Benchmark for vacancy-ordered double perovskite Cs2TiCl6

### Volume
| source | value | notes |
|---|---|---|
| expt. | 29.64 Å³/atom | diffraction |
| WC | 29.52 Å³/atom | calculated |
| SevenNet-l3i5 (machine-learned potential) | 32.95 Å³/atom | calculated |
| DFT-PBEsol | 29.28 Å³/atom | calculated |
| DFT-PBE | 33.06 Å³/atom | calculated |
| r2SCAN+rVV10 | 29.04 Å³/atom | calculated |
| AM05 | 32.22 Å³/atom | calculated |
| DFT (LDA) | 26.39 Å³/atom | calculated |
| PW91 | 32.98 Å³/atom | calculated |
| MACE-MPA-0 (machine-learned potential) | 33.06 Å³/atom | calculated |
| PET-OMAD-S (machine-learned potential) | 29.35 Å³/atom | calculated |
| BEEF-vdW | 33.36 Å³/atom | calculated |
| r2SCAN+D3(BJ) | 29.5 Å³/atom | calculated |
| PET-OMat-S (machine-learned potential) | 32.89 Å³/atom | calculated |
| DFT (r2SCAN) | 30.6 Å³/atom | calculated |